DFT results

Compound & Space group & Case & Method & Result & measured \\
\hline
GeTa5N4 & P-6m2 & - & r2SCAN meta-GGA & density 14.41 g/cm^3; decomposition energy (negative if stable) 140 meV per atom; atomization energy per atom 7.30 eV per atom; N(E$_F$) 0.22 per eV per atom & - \\
normal spinel Mg$_2$SnO$_4$ & Fd$\bar{3}$m, #227 & (331) surface & r2SCAN meta-GGA & surface energy per unit area 1.7 J m⁻² & - \\
WO3 & P-3c1 & - & HSE06 hybrid DFT & calculated E$_{gap}$ 3.3 eV & WO3 (phase not stated): band gap = 2.8 eV (orthorhombic) \\
Ac$_5$Pb$_3$Ge & P6$_3$/mcm, #193 & (10$\bar{1}$0) surface & r2SCAN meta-GGA & WF 3.9 eV & - \\
NaGaTe2 & Cmc21 & - & r2SCAN meta-GGA & clamped-ion dielectric permittivity ε(∞) 6.45; wavenumber of the lowest optical phonon at the Γ point 28 cm^-1; highest Γ-point phonon frequency including LO–TO splitting 244 cm^-1; mean polar phonon frequency 148 cm^-1 & - \\
half-Heusler ZrCoSb & F-43m & - & HSE06 hybrid DFT & calculated E$_{gap}$ 1.6 eV & - \\
TaSe2 & C2/m & - & optB86b-vdW & density 8.62 g/cm^3; decomposition energy (negative if stable) 10 meV per atom; N(E$_F$) 0.43 per eV per atom & TaSe2 (α): density = 8.6 g/cm³ \\
cubic ZrO$_2$ & Fm$\bar{3}$m, #225 & - & r2SCAN+rVV10 & average volume per atom 11 Å³/atom & volume = 10.99 Å³/atom (diffraction) \\
triclinic Mg$_2$B$_2$O$_5$ & - & - & r2SCAN meta-GGA & optical dielectric constant calculated with r2SCAN 2.69 & - \\
KTl$_3$Cu$_4$O$_4$ & Cm, #8 & temperature: 300, bands: hse06, doping: 19 & r2SCAN's bands fitted to HSE06's (with spin-orbit coupling) & bandgap of the input band structure (HSE06 with spin-orbit coupling, negative if the bands overlap) 1.40 eV & - \\
MnZr(BO$_3$)$_2$ & R$\bar{3}$, #148 & - & r2SCAN+U & density 4.20 g/cm^3; decomposition energy (negative if stable) 9 meV per atom & - \\
Na3Ag2AuS3 & Cmcm & - & r2SCANh & formation energy -0.7 eV per atom & - \\